C₂SiTa (P4̄m2, #115) by r2SCAN meta-GGA → average DOS within approximately ±0.2 eV of the Fermi level 0.505 states/eV per atom, average band velocity magnitude at EF 4.081 10⁵ m/s, direction-averaged Drude plasma frequency 4.645 eV, ab-plane unscreened plasma frequency 5.030 eV, Drude ħω_p (c-axis component) 3.758 eV, ⟨ρλ⟩ (orientational average) 10.82 10⁻¹⁶ Ω m²
CHfZr (R3m, #160) by SevenNet-l3i5 (machine-learned potential) → Hill shear modulus 43.45 GPa, Young's modulus (Voigt–Reuss–Hill average) 116.3 GPa, c11 235.5 GPa, c12 99.78 GPa, c13 62.24 GPa, c33 182.1 GPa
vanadium(II) fluoride (VF₂) (Fm3̄m, #225) by DFT (PBE) → cell volume per atom 11.6 A^3/atom; vs measured: VF2 (P42/mnm): volume = 12.44 Å³/atom (diffraction)
layered LiO₂Rh (R3̄m, #166) by PET-OMAD-S (machine-learned potential) (remark: without LO-TO splitting) → highest phonon wavenumber at q = 0 (without LO–TO splitting) 503 cm-1
C₂MoTa (P3̄m1, #164) by DFT (PBEsol) (remark: without LO-TO splitting) → highest phonon wavenumber at q = 0 (without LO–TO splitting) 667 cm-1
hexagonal close-packed zinc, under an applied pressure of 15 GPa by DFT-LDA → computed band-gap energy 0.00 eV; vs measured: Zn (P63/mmc) at ambient pressure: band gap = 0 eV (a metal, no gap)
half-Heusler ZrNiGe (F-43m) by DFT (PBEsol) → bulk modulus K 152 GPa
N₂NbTi (P6̄m2, #187) by r2SCAN meta-GGA → Debye temperature derived from elastic moduli 786.0 K
GeHfNi (F4̄3m, #216) by vdW-DF-cx → wavenumber of the lowest-lying optical phonon at the Brillouin zone centre (negative if imaginary) 189.0 cm-1
cesium tellurium iodide (Cs₂TeI₆) (Fm3̄m, #225), +2.4% (001) biaxial strain, out-of-plane dimension fixed by HSE06@PBE → computed band-gap energy 1.85 eV; vs measured: unstrained Cs2TeI6 (Fm-3m): optical gap = 1.59 eV (approximate, UV-visible diffuse reflectance)
cadmium telluride (CdTe) by DFT (PBE) → cell volume per atom 36.3 A^3/atom; vs measured: volume = 34.01 Å³/atom (diffraction)
matlockite (ClFPb) by DFT (PBEsol) → cell volume per atom 19.8 A^3/atom; vs measured: volume = 20.40 Å³/atom (diffraction)
AgCu₂Sn (P6̄m2, #187) by r2SCAN meta-GGA → cell volume per atom 17.7 A^3/atom
MoN₃Ta₂ (P6̄2m, #189) by AM05 → average DOS within approximately ±0.2 eV of the Fermi level 0.597 states/eV per atom
rocksalt cesium hydride (Fm3̄m, #225) by revTPSS → bulk modulus K 14 GPa; vs measured: bulk modulus = 8 GPa (NaCl structure)
N₄NbTi₃ (P4/mmm, #123) by PET-MAD-S 1.6 (machine-learned potential) → bulk modulus K 264 GPa
ordered Mg₀.₅Zn₀.₅Se (P3m1, #156), ε_biax = +2% in the (0001) plane by DFT (PBEsol) → hole effective mass mh* harmonically averaged over directions 0.340 m₀, elastic strain energy 5.395 meV atom⁻¹, avg. in-plane stress (+ = tension) 1.814 GPa
LaLiSi3 (I4mm) by DFT (PBEsol) → ρ 4.215 g cm⁻³, average distance from each atom to its closest neighbor 2.604 Å, length of lattice vector a 4.339 Å, lattice constant c 9.631 Å, average distance from the Li site to its 5 nearest neighbors 2.479 Å
yttrium nickel borocarbide (YNi₂B₂C) (I4/mmm, #139), ε_biax = -2% in the (001) plane by DFT (PBEsol) → ρλ along the c-axis 9.714 10⁻¹⁶ Ω m², elastic strain energy 8.697 meV atom⁻¹, avg. in-plane stress (+ = tension) -7.053 GPa
ordered Nb₀.₂₅Ta₀.₇₅ (P4/mmm, #123) by PET-MAD-S 1.6 (machine-learned potential) → bulk modulus K 127 GPa
Al₃NiPt (P3m1, #156) by PET-OMat-S (machine-learned potential) → cell volume per atom 15.1 A^3/atom
CSiW₂ (P6̄m2, #187) by r2SCAN meta-GGA → bulk modulus K 299 GPa
PdTe2 (P-3m1) by DFT (PBE) → in-plane ρλ product 13.03 10⁻¹⁶ Ω m², ρλ along the c-axis 15.16 10⁻¹⁶ Ω m²
hexagonal lanthanum oxysulfide (P3̄m1, #164), under an applied pressure of 16 GPa by PET-OMAD-S (machine-learned potential) → bulk modulus K 140 GPa
AlCuRu (I4mm, #107) by DFT (PBEsol) → cell volume per atom 12.8 A^3/atom
α-beryllium sulfate by PBE0@PBE → computed band-gap energy 9.85 eV
hcp rhenium (P6₃/mmc, #194), under an applied pressure of 8 GPa by DFT (PBEsol) (remark: without LO-TO splitting) → highest phonon wavenumber at q = 0 (without LO–TO splitting) 119 cm-1
AlAs₂In₂N (I4̄m2, #119) by PET-OMAD-S (machine-learned potential) → c44 44.24 GPa, Hill-averaged Poisson ratio 0.297, empirically predicted hardness HV 5.466 GPa, isotropic aggregate VP 4.838 km/s, transverse wave speed cT in a polycrystalline solid 2.598 km/s, Debye temperature derived from elastic moduli 309.6 K
β-silicon carbide, under an applied pressure of 5 GPa by DFT (PBE) → cell volume per atom 10.2 A^3/atom; vs measured: SiC (F-43m) at ambient pressure: volume = 10.35 Å³/atom (diffraction)
Cu2Al3 (P-3m1) by rVV10 → cell volume per atom 15.2 A^3/atom
B2 InLa by WC → average DOS within approximately ±0.2 eV of the Fermi level 0.602 states/eV per atom, average band velocity magnitude at EF 3.295 10⁵ m/s
perovskite KMgF3 (Pm-3m) by GW (G₀W₀@PBEsol) → computed smallest direct gap 11.74 eV